crystal	space group	system	functional	remark	result	lab value
orthorhombic HfPtSi2	Pmn21	(100) facet, thickness t = 8.2 Å	MACE-MPA-0 (machine-learned potential)	-	surface energy 1.1 J/m²	-
zinc-blende ZnS	-	(110) facet, thickness t = 9.6 Å	DFT (LDA)	-	ionization potential 6.3 eV	ionisation energy 7.5 eV ((110) face, photoemission)
rock-salt PbS	-	S_Pb^{×} center, 32-atom supercell, S-rich conditions	MACE-MPA-0 (machine-learned potential)	-	defect formation energy 1.6 eV	-
nitratine (NaNO3)	R-3c	neutral N vacancy, 30-atom cell	DFT (r2SCAN)	-	mean outward shift of the defect site's first shell of neighbours -0.360 Å; largest shift of a host atom 1.030 Å	-
Ca2CuO2Br2	-	Te_Br center in a sheet, 1-in-8 replacement	optB88-vdW	doubtful: it includes the strain energy of another functional's geometry	substitution energy 2.9 eV	-
Nb3Co8	C2/m	(100) surface, 12.0 Å film	DFT-PBE	-	net moment 0.5 μB per atom	-
cubic ordered Ta0.75Nb0.25	Fm-3m	Ti_Ta center (next to 4 Nb and 4 Ta), 1-in-24 replacement	DFT (r2SCAN)	-	substitution energy 0.2 eV	-
Ni2CuAl	Pmm2	(110) surface, 8.3 Å film	EAM (force field)	-	surface energy 1.5 J/m²	-
rhombohedral CrF3	R-3c	Co_Cr center, 1-in-8 replacement	DFT (r2SCAN)	doubtful: the moment doesn't fit the electron count, so bands are partly filled on this k-mesh	calculated widest gap near the Fermi level 1.216 eV; calculated gap between filled and empty levels 0.000 eV	-
orthorhombic ordered Al0.5In0.25Ga0.25Te0.75Se0.25	Immm	-	DFT (r2SCAN)	-	density of states within about 0.4 eV of the Fermi level 0.363 states/eV per atom	-
NbSe2	P63/mmc	-	PBE+D3(BJ)	-	lattice constant a 3.423 Å; lattice constant c 12.57 Å; density 6.530 g/cm³; mean distance to the nearest neighbour 2.594 Å; mean spacing of the layers 6.286 Å	a = 3.45 Å (2H), density 6.3 g/cm³ (hexagonal, 298 K)
orthorhombic ordered Hf0.5Ti0.5GeO4	Immm	-	DFT-PBEsol	-	mean distance from Ti to its 6 nearest neighbours 1.964 Å	-
hexagonal NbMoS4	P-6m2	Mo_Nb^{×} center, 24-atom supercell	PBE+D3(BJ)	-	mean outward shift of the defect site's first shell of neighbours -0.033 Å; largest shift of a host atom 0.034 Å	-
CdZnS2	R3m	neutral Li interstitial, 28-atom cell	DFT-PBE	-	calculated widest gap near the Fermi level 1.302 eV; calculated gap between filled and empty levels 0.000 eV	-
NiSnAs2	R3m	-	DFT-PBE	-	lattice constant a 3.988 Å; lattice constant c 20.47 Å; density 5.781 g/cm³; mean distance to the nearest neighbour 2.412 Å; shortest distance between two atoms 2.316 Å	-
tetragonal Pd2BC2	I4/mmm	-	PET-OMat-S (machine-learned potential)	-	volume 11 Å³ per atom	-